formula	space group	system	theory	remark	maximum zone-center phonon frequency (no LO-TO splitting) [cm⁻¹]	expt.
Sc5InAlN7	R3m	-	PBEsol	without LO-TO splitting	680	-
InSe (indium selenide)	#12	-0.75% isotropic strain within the (100) plane	HSE06+D3	without LO-TO splitting	229	unstrained InSe (gamma (layered), R3m): highest zone-centre phonon = 227 cm⁻¹ (Raman)
LiZrRhPb	F-43m	-	PBEsol	without LO-TO splitting	370	-
intermetallic MgIrRhAl	#216	-	HSE06	without LO-TO splitting	362	-